[PBE+D3] L21-Ni₂TiAl: lattice constant a = 5.823 Å; vs expt.: a = 5.872 Å (Cu2MnAl type)
[PBE+D3] Pb₂V₂O₅(SeO₃)₂ in #2: lattice constant a = 6.861 Å, lattice constant b = 7.217 Å, lattice constant c = 9.898 Å, cell angle α = 97.03 degrees, cell angle β = 92.84 degrees, cell angle γ = 95.38 degrees
[DFT (r2SCAN)] blue vitriol (CuSO₄·5H₂O): lattice constant a = 5.956 Å, lattice constant b = 6.024 Å, lattice constant c = 10.683 Å, cell angle α = 77.43 degrees, cell angle β = 82.29 degrees; vs expt.: a = 5.968, b = 6.096, c = 10.637 Å (single crystal, 100 K, single-crystal X-ray diffraction, on the paper's own axes)
[DFT (r2SCAN)] CuSiO₃·H₂O in #148: lattice constant a = 14.574 Å, lattice constant c = 7.747 Å; vs expt.: a = 14.61, c = 7.8 Å (dioptase (phenacite type))